Simulation summary

With PBEsol, we obtain for Mo2NbCN2 (Pm) (-3.6% biaxial strain in the (001) plane) a lattice constant a of 4.876 Å, a lattice constant b of 2.751 Å, a lattice constant c of 5.304 Å, a density of 8.522 g/cm³, a mean distance to the nearest neighbour of 2.020 Å and a shortest distance from N to its first shell of neighbours of 1.987 Å. With PBE, we obtain for CdHgSTe (R3m) (+3% biaxial strain in the (0001) plane) a lattice constant a of 4.597 Å, a lattice constant c of 21.37 Å, a density of 6.021 g/cm³, a mean distance to the nearest neighbour of 2.671 Å, a shortest distance from S to its first shell of neighbours of 2.548 Å and a longest distance from S to its first shell of neighbours of 2.746 Å. With r2SCAN+rVV10, we obtain for In2B3N3As2 (R3m) (at 4.5 GPa) a lattice constant a of 2.974 Å, a lattice constant c of 48.09 Å, a density of 6.139 g/cm³, a mean distance to the nearest neighbour of 1.807 Å, a shortest distance from B to its first shell of neighbours of 1.496 Å and a longest distance from B to its first shell of neighbours of 1.795 Å. Calculations on 3R-molybdenum disulfide (R3m) (+1.2% uniaxial strain along [11-20]) with PBE+D3(BJ) yield a lattice constant a of 3.155 Å, a lattice constant c of 17.92 Å, a density of 5.127 g/cm³, a mean distance to the nearest neighbour of 2.395 Å, a shortest distance from S to its first shell of neighbours of 2.395 Å and a longest distance from S to its first shell of neighbours of 2.406 Å. In the lab, unstrained MoS2 (3R, R3m) shows a density of 5.0098 g/cm³ (single crystal). In the lab, unstrained MoS2 (rhombohedral, R3m) shows a = 3.16, c = 18.45 Å. With PBEsol, we obtain for YLuAl2O6 (P-3m1) (at 10 GPa) a lattice constant a of 3.340 Å, a lattice constant c of 11.22 Å, a density of 6.338 g/cm³, a mean distance to the nearest neighbour of 1.896 Å, a shortest distance from O to its first shell of neighbours of 1.789 Å and a longest distance from O to its first shell of neighbours of 1.928 Å. Calculations on Nb3ZrCN3 (Pm) (+2.4% biaxial strain in the (001) plane) with PBEsol yield a lattice constant a of 5.384 Å, a lattice constant b of 3.103 Å, a lattice constant c of 5.388 Å, a density of 7.824 g/cm³, a mean distance to the nearest neighbour of 2.215 Å and a shortest distance from Zr to its first shell of neighbours of 2.267 Å. Calculations on LaMn2F11 (I4/mcm) with PBE+U yield a lattice constant a of 8.746 Å and a lattice constant c of 10.45 Å. Calculations on α-quartz silica (+2.4% biaxial strain in the (0001) plane) with PBEsol yield a lattice constant a of 5.078 Å, a lattice constant c of 5.435 Å, a density of 2.466 g/cm³, a mean distance to the nearest neighbour of 1.622 Å, a shortest distance from O to its first shell of neighbours of 1.622 Å and a longest distance from O to its first shell of neighbours of 1.624 Å. In experiments on unstrained SiO2 (low quartz (α-quartz), P3121), a = 4.913 Å. In experiments on unstrained SiO2 (β-quartz (low-temperature, trigonal), P3121), the density is 2.65 g/cm³ (298 K). Calculations on TaNbCo6 (P-6m2) (+1.2% biaxial strain in the (0001) plane) with PBEsol yield a lattice constant a of 5.170 Å, a lattice constant c of 4.075 Å, a density of 11.04 g/cm³, a mean distance to the nearest neighbour of 2.477 Å, a shortest distance from Nb to its first shell of neighbours of 2.573 Å and a longest distance from Nb to its first shell of neighbours of 2.586 Å. Calculations on Y3Sc2InN6 (Cm) (-0.75% biaxial strain in the (010) plane) with PBEsol yield a lattice constant a of 17.01 Å, a lattice constant b of 3.346 Å, a lattice constant c of 5.745 Å, a density of 5.984 g/cm³, a mean distance to the nearest neighbour of 2.295 Å and a shortest distance from In to its first shell of neighbours of 2.320 Å. Calculations on PAsO4 (Pnma) with PBE+D3(BJ) yield a lattice constant a of 8.375 Å, a lattice constant b of 5.061 Å, a lattice constant c of 7.292 Å, a density of 3.651 g/cm³, a mean distance to the nearest neighbour of 1.594 Å and a shortest distance from As to its first shell of neighbours of 1.835 Å. Measurements on it find a = 8.431, b = 5.023, c = 7.204 Å (diffraction, on the paper's own axes). With PBE, we obtain for K2ReF4Cl2 (P4/mmm) (at 1.5 GPa) a lattice constant a of 4.232 Å, a lattice constant c of 10.19 Å, a density of 3.745 g/cm³, a mean distance to the nearest neighbour of 2.453 Å and a change in volume of -9.532 %. Calculations on Cd3ZnS4 (Cm) (+1.2% uniaxial strain along [100]) with r2SCAN yield a lattice constant a of 15.24 Å, a lattice constant b of 4.046 Å, a lattice constant c of 7.069 Å, a density of 4.598 g/cm³, a mean distance to the nearest neighbour of 2.444 Å and a shortest distance from Cd to its first shell of neighbours of 2.510 Å. With PBE+D3(BJ), we obtain for W2MoReS8 (Pmm2) (-0.75% biaxial strain in the (010) plane) a lattice constant a of 3.123 Å, a lattice constant b of 12.11 Å, a lattice constant c of 5.415 Å, a density of 7.353 g/cm³, a mean distance to the nearest neighbour of 2.394 Å and a shortest distance from S to its first shell of neighbours of 2.375 Å. With PBEsol, we obtain for TiVO4 (Pmn21) a lattice constant a of 3.723 Å, a lattice constant b of 5.894 Å, a lattice constant c of 8.794 Å, a density of 2.802 g/cm³, a mean distance to the nearest neighbour of 1.798 Å and a shortest distance from V to another atom of 1.707 Å. Calculations on a freestanding sheet of antimony telluride with PBEsol yield a lattice constant a of 4.222 Å, a lattice constant b of 10.43 Å, a mean distance to the nearest neighbour of 2.903 Å and a height between the outermost atoms of 6.483 Å.